calcium iron hydride (Ca2FeH6) in Fm-3m, No. 225
functional: DFT (r2SCAN)
formation energy from the elements: -0.6 eV/atom

Heusler Fe2TiSn
functional: DFT (r2SCAN)
cell volume per atom: 14 Å³/atom
measured: volume 14.01 Å³/atom (diffraction)

silica (SiO2) in P6/mmm, No. 191
functional: hybrid DFT (HSE06)
formation energy from the elements: -2.9 eV/atom
measured: SiO2 (tridymite): formation enthalpy -217.1 kcal/mol

Ni3ZnInS2 in R-3m
functional: DFT (r2SCAN)
total magnetic moment per atom: 0.0 μB per atom

AcPdSn in Pnma, No. 62
functional: DFT (r2SCAN)
total magnetic moment per atom: 0.0 μB per atom

Zr3NbN4 in Pm-3m, No. 221
functional: DFT (r2SCAN)
cell volume per atom: 12 Å³/atom

Na2Hg3PbBi4 in P4/mmm, No. 123
functional: r2SCAN+rVV10
total solar absorptance of a smooth, flat surface: 16 %
LSPR quality factor −ε′/ε″ (λ = 633 nm): 1.49
633 nm reflectivity: 82 %
visible light transmission (VLT) at 10 nm film thickness: 26 %
reflectance difference between polarizations at 633 nm: 12 points
ratio of the second-largest to the largest principal plasma energy: 1

TlCuCdSe2 in I-4m2, No. 119
functional: DFT (r2SCAN)
total magnetic moment per atom: 0.0 μB per atom

ordered AsTe0.75S0.25 in C2/c, No. 15
functional: r2SCAN+rVV10
total magnetic moment per atom: 0.0 μB per atom

thallium chloride (TlCl) in Cmcm, No. 63
functional: hybrid DFT (HSE06)
calculated E_gap: 3.1 eV
measured: TlCl (cubic, Pm-3m): band gap 3.2 eV

LiPdCu2 in P4/mmm, No. 123
functional: DFT (r2SCAN)
total magnetic moment per atom: 0.0 μB per atom

cesium cyanate (CsOCN) in Ima2, No. 46
functional: hybrid DFT (HSE06)
calculated E_gap: 6.0 eV

RhIr2Sn3 in Amm2, No. 38
functional: DFT (r2SCAN)
cell volume per atom: 20 Å³/atom

B2 MgRh
functional: DFT (r2SCAN)
cell volume per atom: 15 Å³/atom
measured: volume 14.88 Å³/atom (diffraction)

CaRh2Si2 in I4/mmm, No. 139
functional: r2SCAN+rVV10
cell volume per atom: 16 Å³/atom

SrCoP in P63/mmc, no spin
functional: DFT (r2SCAN)
D_calc: 5.03 g/cc
E_coh: 3.96 eV/atom
DOS(E_F): 1.061 per eV per atom

AgSb6PTe2 in R-3m, No. 166
functional: r2SCAN+rVV10
cell volume per atom: 27 Å³/atom

LuScRu2 in Fm-3m, No. 225
functional: DFT (PBEsol)
electron-phonon-coupling-weighted log-average phonon energy: 15.6 meV
clean-limit London penetration depth: 36 nm
intrinsic coherence length ξ_0: 1792 nm
product λ⟨ω²⟩ of EPC constant and mean square phonon frequency: 126 meV²

iron telluride (FeTe) in Amm2, No. 38
functional: DFT (r2SCAN)
formation energy from the elements: 0.1 eV/atom

Tc3B4C in P-6m2, No. 187, wavelength: 633, thickness: 10
functional: DFT (r2SCAN)
CIELAB chroma: 5
total solar absorptance of a smooth, flat surface: 52 %
visible light transmission (VLT) at 10 nm film thickness: 22 %
spectral bandwidth of optical hyperbolicity: 0.00 eV
reflectance difference between polarizations at 633 nm: 1 points

BaSn2OF4 in I4/mmm, No. 139
functional: r2SCAN+rVV10
calculated direct band gap: 3.19 eV

TlBaLaF6 in I4mm
functional: PBEsol, of the electrons alone
refractive index (RI): 1.652
refractive index anisotropy (Δn): 0.022

ordered Rb0.5Li0.5Cl in Cmcm, No. 63
functional: r2SCAN+rVV10
formation energy from the elements: -2.2 eV/atom

SrIn4P in Cmcm, No. 63
functional: r2SCAN, for the best-conducting or the mean polarisation
E_pl of the lowest plasmon mode (best-conducting or average polarization): 11.83 eV